Boltzmann equation in r²SCAN+rVV10 gives BeSiSb2 [I-42d] a share of the lattice thermal conductivity that is tunnelling between modes at 300 K by the Boltzmann equation in r2SCAN of 0.15 %, a ratio of the best direction's lattice thermal conductivity to the worst's at 300 K by the Boltzmann equation in r2SCAN of 1.07, a lattice thermal conductivity in its worst direction at 300 K by the Boltzmann equation in r2SCAN of 76.96 W/(m K), a mean width of the phonons, as a share of their frequency, at 300 K by the Boltzmann equation in r2SCAN of 0.15 % and a mean lattice thermal conductivity in r2SCAN with dispersion forces at 300 K of 80.4 W/(m K).
r²SCAN with the coupling to phonons gives Be5Al3B4 [P-43m] (spin-orbit: if heavy) a Sommerfeld coefficient γ in r2SCAN, with any correction for spin-orbit coupling of 4.43 mJ/(mol K²).
derived from HSE06 and from r²SCAN's bands fitted to HSE06's (with spin-orbit coupling) predicts that galena (PbS) [Fm-3m] (temperature: 300, bands: hse06, carriers: holes, doping: 19) has a calculated band gap with spin-orbit coupling of 0.32 eV. In the lab, it shows a band gap of 0.41 eV (powder, diffuse reflectance).
DFT (r2SCAN) predicts that Mg2InN [P6_3/mmc] has a spin polarisation of the current, negative for the minority spin of 0.00 %, a lowest plasma frequency of any direction of 2.03 eV, a highest plasma frequency of any direction of 5.80 eV, a resistivity times mean free path of 18.7 10⁻¹⁶ Ω m², a resistivity times mean free path, along the best axis of 14.1 10⁻¹⁶ Ω m² and a resistivity times mean free path, along the worst axis of 54.9 10⁻¹⁶ Ω m².
hybrid DFT (HSE06) predicts that Be2B3C2N7 [P1] has a calculated band gap of 3.77 eV.
r²SCAN+rVV10 gives OF2 [Aea2] a density of 2.16 g/cm³ and a cohesive energy of 1.56 eV/atom.
r²SCAN+rVV10 gives GaAl3As4(11-21) [P6_3mc] (remark: may be polar) a surface energy of 1.05 J/m2.
DFT (PBEsol) gives InGeTe2 [P4/mmm] a formation energy of -0.16 eV/atom.
r²SCAN+rVV10 predicts that CeB [Cmcm] has a density of 6.35 g/cm³, a cohesive energy of 5.66 eV/atom and a states at Fermi level of 1.215 per eV per atom.
phonons alone in r²SCAN, at 300 K gives V2H [C222] a mean free path of electrons at 300 K in r2SCAN of 5.3 nm.
DFT (r2SCAN) gives BiIn2GaO5(11-20) [P-6m2] a work function of 3.92 eV.
DFT (r2SCAN) gives Pd2TiO6 [Pnnm] a magnetic moment of 0.00 μB/atom.
Boltzmann equation in PET-MAD, on a structure that the potential relaxed and DFT didn't predicts that NaAuO2 [C2/m] (temperature: 300) has a mean lattice thermal conductivity at 300 K by the Boltzmann equation in a learned potential of 15.66 W/(m K), a lattice thermal conductivity in its best direction at 300 K by the Boltzmann equation in a learned potential of 37.98 W/(m K), a lattice thermal conductivity in its worst direction at 300 K by the Boltzmann equation in a learned potential of 3.24 W/(m K), a ratio of the best direction's lattice thermal conductivity to the worst's at 300 K by the Boltzmann equation in a learned potential of 11.73, a mean lattice thermal conductivity with one isotope of each element at 300 K by the Boltzmann equation in a learned potential of 15.68 W/(m K) and a mean width of the phonons, as a share of their frequency, at 300 K by the Boltzmann equation in a learned potential of 2.84 %.
DFT (r2SCAN) predicts that Co9Al7 [Pm-3m] has a bulk modulus of 180 GPa.
DFT (r2SCAN) gives HfSiOTe3 [Cmmm] an electronic permittivity of 8.74, a lowest optical vibration of 43 cm⁻¹, a highest vibration at Γ, with the longitudinal shift of 791 cm⁻¹, a largest principal refractive index of 3.04 and a largest principal Born charge of Hf of 7.45 e.
Boltzmann equation in r²SCAN predicts that GaN [P4_2/mnm] has a share of the lattice thermal conductivity that is tunnelling between modes at 300 K by the Boltzmann equation in r2SCAN of 0.11 %, a ratio of the best direction's lattice thermal conductivity to the worst's at 300 K by the Boltzmann equation in r2SCAN of 1.36, a lattice thermal conductivity in its worst direction at 300 K by the Boltzmann equation in r2SCAN of 134.69 W/(m K), a mean width of the phonons, as a share of their frequency, at 300 K by the Boltzmann equation in r2SCAN of 0.55 %, a mean lattice thermal conductivity at 300 K by the Boltzmann equation in r2SCAN of 150.95 W/(m K) and a mean lattice thermal conductivity in r2SCAN at 300 K in grains of 20 nm of 13.9 W/(m K). Measurements on GaN (wurtzite, P63mc) find a thermal conductivity of 2.3 W/(cm K).